With vdW-DF-C09, we obtain for AlIrTaTi (#216) (remark: not the ground state) a net magnetization of 0.50 μB/atom.

Calculations on InN6ScW2 (#6) (biaxially strained by -3% in the (100) plane, cell otherwise fixed) with GLLB-SC yield a computed lowest direct band-gap energy E_dir of 2.868 eV.

With r²SCAN, we obtain for Fe6GaIn2Ti3 (#71) (remark: doubtful) a ΔEf of -0.08 eV per atom.

With N12, we obtain for AlB2P2As (Imm2) (at 2.5 GPa) a computed lowest direct band-gap energy E_dir of 0.291 eV.

Calculations on tetragonal rutile O2V with HSE06 yield a volume of 9.7 Å^3/atom. Experimentally, O2V (P42/mnm) has a volume of 9.77 Å³/atom (diffraction).

Calculations on NbAuAl2 (P4/mmm) with GGA-PBEsol yield an electronic DOS in a window of about ±0.2 eV centered on the Fermi energy of 0.349 states/eV per atom, a Fermi-surface average of vF of 4.827 10⁵ m/s, a VRH shear modulus G of 71.45 GPa, a VRH Young's modulus of 185.9 GPa, a C11 of 232.8 GPa and a C12 of 135.6 GPa.

Calculations on H5IrSr2 (#107) with LDA yield a lowest ω_opt(Γ) (< 0 if imaginary) of 118.4 cm^-1.

With r²SCAN, we obtain for Rb2NaGaI4 (P2/m) (at 1 GPa) a cell parameter a of 8.320 angstrom, a b lattice parameter of 4.778 angstrom, a cell parameter along the c axis of 8.476 angstrom, a D_calc of 4.017 g/cc, a ⟨dNN⟩ of 3.333 angstrom and a minimum distance from I to its nearest neighbors of 3.243 angstrom.

With MACE-MPA-0 (machine-learned potential), we obtain for As2In4NP (#8) (+3% [001] uniaxial strain, lateral dimensions fixed) a lowest ω_opt(Γ) (< 0 if imaginary) of 47.68 cm^-1.

With HSE06, we obtain for BiInO2S (#99) a computed lowest direct band-gap energy E_dir of 3.327 eV.

With GGA-PBEsol, we obtain for In2MgSe4 (#121) a computed Eg of 0.97 eV.

With GGA-PBEsol, we obtain for Fe3Os2RuTa3Zn3 (#44) a net magnetization of 0.18 μB/atom.

Calculations on Ti2Co3 (I4/mmm) (on the lattice of Fe2Co3) with GGA-PBEsol yield a ⟨dNN⟩ of 2.364 angstrom and an average distance from the Ti site to its 8 nearest neighbors of 2.402 angstrom.

With PET-OMAD-S (machine-learned potential), we obtain for GaPd4SnZn2 (#123) a VRH shear modulus G of 32.20 GPa, a VRH Young's modulus of 89.96 GPa, a C11 of 208.9 GPa, a C12 of 87.00 GPa, a C13 of 138.5 GPa and a C33 of 160.7 GPa.

With DD-r2SCANH, we obtain for Al2InSb3 (#119) a computed Eg of 1.51 eV.

With r²SCAN, we obtain for GeMgO4Zn (#74) a D_calc of 5.277 g/cc, a ⟨dNN⟩ of 1.866 angstrom, a cell parameter a of 5.835 angstrom, a b lattice parameter of 5.892 angstrom, a cell parameter along the c axis of 8.286 angstrom and a mean bond length at the Mg site for 6-fold coordination of 2.071 angstrom.